First-principles data

Ga2AlScN4 (R3m, no. 160)
functional: DFT (PBE)
cell length a: 3.044 Å
lattice constant c: 29.59 Å
mass density: 5.613 g/cc
⟨dNN⟩: 2.127 Å
shortest Al nearest-neighbour distance: 2.091 Å
longest Al–neighbour distance in the first coordination sphere: 2.095 Å

SrAs2O6 (P-31m, no. 162), at 4 GPa
functional: DFT (LDA)
cell length a: 4.839 Å
lattice constant c: 5.261 Å
mass density: 5.190 g/cc
⟨dNN⟩: 1.900 Å
shortest Sr nearest-neighbour distance: 2.440 Å
longest Sr–neighbour distance in the first coordination sphere: 2.440 Å
measured: SrAs2O6 (PbSb2O6 type, P-31m) at ambient pressure: a = 4.85, c = 5.41 Å

orthorhombic NiGe, +1% biaxial strain in the (001) plane
functional: DFT (PBEsol)
cell length a: 5.351 Å
unit-cell parameter b: 3.494 Å
lattice constant c: 5.653 Å
mass density: 8.254 g/cc
⟨dNN⟩: 2.330 Å
shortest Ge nearest-neighbour distance: 2.330 Å
measured: NiGe (Pnma): a = 5.4, b = 3.45, c = 5.85 Å (powder, X-ray diffraction, on the paper's own axes)

HfSSe (P2/m, no. 10), +1% uniaxial strain along [001]
functional: PBE+D3(BJ)
cell length a: 5.946 Å
unit-cell parameter b: 3.651 Å
lattice constant c: 6.383 Å
mass density: 6.939 g/cc
⟨dNN⟩: 2.584 Å
shortest S nearest-neighbour distance: 2.545 Å

CdGePAs (R3m, no. 160), at 2 GPa
functional: PBE+D3(BJ)
cell length a: 4.063 Å
lattice constant c: 19.76 Å
mass density: 5.129 g/cc
⟨dNN⟩: 2.376 Å
Cd-site bond length averaged over the 3 nearest neighbours: 2.445 Å

Ruddlesden–Popper Ti3Ag2La2O10, at 7.5 GPa
functional: DFT (LDA)
cell length a: 3.758 Å
lattice constant c: 27.18 Å
mass density: 6.895 g/cc
⟨dNN⟩: 1.957 Å
shortest O nearest-neighbour distance: 1.722 Å
longest O–neighbour distance in the first coordination sphere: 1.934 Å
measured: Ti3Ag2La2O10 (I4/mmm) at ambient pressure: a = 3.825, c = 28.884 Å (diffraction)

Pd2Gd3Si3 (Cmcm, no. 63)
functional: PBE+U
cell length a: 4.280 Å
unit-cell parameter b: 10.62 Å
lattice constant c: 14.25 Å

paraelectric NbLiO3, at 10 GPa
functional: DFT (PBE)
cell length a: 5.122 Å
lattice constant c: 13.51 Å
mass density: 4.798 g/cc
⟨dNN⟩: 1.915 Å
shortest Nb nearest-neighbour distance: 1.973 Å
longest Nb–neighbour distance in the first coordination sphere: 1.973 Å
measured: NbLiO3 (R-3c) at ambient pressure: a = 5.138, c = 13.499 Å (diffraction); NbLiO3 (R3c) at ambient pressure: density 4.64 g/cm³ (298 K)

BiSb3SeTe5 (Imm2, no. 44), +0.75% biaxial strain in the (001) plane
functional: DFT (PBEsol)
cell length a: 4.399 Å
unit-cell parameter b: 6.294 Å
lattice constant c: 21.97 Å
mass density: 7.050 g/cc
⟨dNN⟩: 3.054 Å
shortest Bi nearest-neighbour distance: 3.120 Å

Al2BiLaO6 (R32, no. 155), -1% biaxial strain in the (0001) plane
functional: DFT (r2SCAN)
cell length a: 5.312 Å
lattice constant c: 13.11 Å
mass density: 7.743 g/cc
⟨dNN⟩: 2.001 Å
shortest Bi nearest-neighbour distance: 2.395 Å
longest Bi–neighbour distance in the first coordination sphere: 2.395 Å

PbSi7C8 (P3m1), at 5 GPa
functional: DFT (PBEsol)
cell length a: 3.123 Å
lattice constant c: 20.67 Å
mass density: 4.755 g/cc
⟨dNN⟩: 1.885 Å
shortest Pb nearest-neighbour distance: 2.104 Å
longest Pb–neighbour distance in the first coordination sphere: 2.259 Å

Al3NiCoRu (P3m1, no. 156)
functional: DFT (PBE)
cell length a: 4.128 Å
lattice constant c: 5.061 Å
mass density: 6.662 g/cc
⟨dNN⟩: 2.500 Å

ZrHf2Se3Te3 (Cm, no. 8)
functional: PBE+D3(BJ)
cell length a: 19.78 Å
unit-cell parameter b: 3.797 Å
lattice constant c: 6.406 Å
mass density: 7.372 g/cc
⟨dNN⟩: 2.731 Å
lattice angle β of the conventional cell: 90.99 °

Se (P3121, no. 152), +2% biaxial strain in the (0001) plane
functional: PBE+D3(BJ)
cell length a: 4.141 Å
lattice constant c: 5.082 Å
mass density: 5.214 g/cc
⟨dNN⟩: 2.435 Å
shortest Se nearest-neighbour distance: 2.435 Å
longest Se–neighbour distance in the first coordination sphere: 2.435 Å
measured: unstrained Se (P3121): a = 4.366, c = 4.954 Å (powder, X-ray diffraction reference card); unstrained Se (hexagonal-rhombohedral (grey, metallic), P3121): density 4.82 g/cm³

ordered Sn0.25Si0.75O2 (Cmmm, no. 65), +2.4% uniaxial strain along [100]
functional: DFT (PBEsol)
cell length a: 6.185 Å
unit-cell parameter b: 6.234 Å
lattice constant c: 5.626 Å
mass density: 5.067 g/cc
⟨dNN⟩: 1.813 Å
shortest Si nearest-neighbour distance: 1.776 Å

KCo2In9 (P6/mmm)
functional: DFT (r2SCAN)
cell length a: 8.759 Å
lattice constant c: 4.236 Å
mass density: 7.023 g/cc
⟨dNN⟩: 2.787 Å
shortest K nearest-neighbour distance: 3.820 Å
longest K–neighbour distance in the first coordination sphere: 4.380 Å
measured: a = 8.791, c = 4.236 Å (293 K, diffraction)